First-principles data

VO(PO4) in P4/n, temperature: 300
functional: r2SCAN+rVV10
4ph scattering rate Γ_4ph normalised by the total rate for heat-carrying modes at 300 K (BTE with r2SCAN force constants): 14 %
phonon mean free path at which the normalized cumulative κ_L reaches 0.5 (BTE with r2SCAN, T = 300 K): 13.0 nm

orthorhombic AcNbO3 in Imma, #74, wavelength: 633, thickness: 200
functional: PBEsol, from the optical spectrum
plasma frequency of the Drude term: 4.17 eV

Mo3Re in Fm-3m
functional: DFT (r2SCAN)
magnetic moment: 0.00 μ_B/atom

tetragonal CaF4Zn in I4_1/a, #88, temperature: 300
functional: Boltzmann equation in r2SCAN
κ_l,avg at T = 300 K (r²SCAN): 2.23 W/m-K
smallest eigenvalue of the κ_L tensor at 300 K (r2SCAN-BTE): 1.77 W/m-K
κ_L anisotropy (max/min) at 300 K from the r²SCAN phonon BTE: 1.39
r2SCAN BTE mode-averaged phonon linewidth normalized by frequency at 300 K: 6.1 %
r2SCAN BTE coherent share of κ_lat at 300 K: 27 %

tetragonal BLiMgN2 in I-4m2, #119
functional: hybrid DFT (HSE06)
theoretical E_g^dir: 4.69 eV
crystallographic density D_x: 1.85 g/cc
energy above the lowest-energy combination of other phases: -12 meV/atom
observed: BLiMgN2 (tetragonal): density = 1.81 g/cm³ (X-ray density)

cubic Cd2CuPd in Fm-3m, #225
functional: DFT (PBEsol)
ΔE_f: -0.18 eV/atom

tetragonal CaFe2P2 in I4/mmm, #139, no spin
functional: DFT (r2SCAN)
V/N: 14.4 Å^3/atom
observed: CaFe2P2 (I4/mmm): volume = 14.84 Å³/atom (diffraction)

vacancy-ordered double perovskite Br6Cs2Ti, gap: G0W0
functional: the Bethe-Salpeter equation (on r2SCAN's bands)
Bethe-Salpeter binding energy E_b of the first singlet exciton: 1.359 eV
energy of the first bright exciton relative to the lowest singlet: 375 meV
total oscillator strength of the lowest bright exciton: 0.79 per nm³
oscillator strength of the first bright exciton along its strongest polarization direction: 0.8 per nm³
energy of the lowest singlet exciton relative to the lowest triplet: 150.3 meV

delta-AlHO2 in Pmn2_1, #31
functional: hybrid DFT (HSE06)
theoretical bandgap: 7.86 eV

orthorhombic Ge2Pt in Pnnm, #58
functional: DFT (r2SCAN)
ΔE_f: -0.32 eV/atom

orthorhombic GePtTe in Pca2_1, #29
functional: r2SCAN+D4
electron effective mass m*: 0.51 mₑ

tetragonal In2LaZn2 in I4/mmm, #139, compare: elements
functional: RPBE
volume V from the Hammer–Hansen–Nørskov functional (RPBE): 23.98 Å^3/atom
ΔE_f (RPBE): -0.393 eV/atom

monoclinic Bi2Se3 in C2/m, #12
functional: r2SCAN+rVV10
remark: without LO-TO splitting
maximum zone-center phonon frequency (no LO-TO splitting): 191 1/cm
observed: Bi2Se3 (R-3m): highest zone-centre phonon = 173 cm⁻¹ (Raman)

triclinic C2Na2O6Sr in P1, #1
functional: DFT (r2SCAN)
crystallographic density D_x: 2.93 g/cc
energy above the lowest-energy combination of other phases: 44 meV/atom
cohesive energy: 5.39 eV/atom

monoclinic Cu2HfS5Sr2 in C2/m, #12
functional: DFT (r2SCAN)
magnetic moment: 0.00 μ_B/atom

orthorhombic As2Cd in Pna2_1, #33
functional: r2SCAN+D4
theoretical Kane energy at the minimum direct band gap: 1.78 eV
theoretical energy of the absorption threshold above the fundamental gap: 0.16 eV

tetragonal LiRhSn4 in I4/mcm, #140
functional: r2SCAN, from the optical spectrum
plasma frequency of the Drude term: 3.40 eV

rhombohedral PdPtTe3 in R-3m, #166
functional: DFT (r2SCAN)
α_sol (flat surface): 32 %
Q_LSP (−ε′/ε″) at 633 nm: 0.58
reflectivity R(λ = 633 nm): 69 %
light transmittance τ_v of a layer of thickness 10 nm under daylight illumination: 23 %

monoclinic GeSSe3SnSr in P2_1/m, #11
functional: r2SCAN+rVV10
V/N: 27.5 Å^3/atom

tetragonal BiIS in P4/nmm, #129
functional: r2SCAN+rVV10
crystallographic density D_x: 6.23 g/cc
energy above the lowest-energy combination of other phases: 149 meV/atom
cohesive energy: 2.71 eV/atom
observed: BiIS (paraelectric phase I, Pnma): density = 6.6 g/cm³

Li2Sc2Sb2O in I4/mmm
functional: r2SCAN+rVV10
V/N: 20.3 Å^3/atom

parapierrotite (S8Sb5Tl)
functional: r2SCAN+rVV10
ΔE_f: -0.35 eV/atom

orthorhombic O3Rb2Si in Cmcm, #63
functional: DFT (r2SCAN)
magnetic moment: 0.00 μ_B/atom

cubic PPd6Tb2 in Fm-3m, #225
functional: DFT (r2SCAN)
V/N: 17.5 Å^3/atom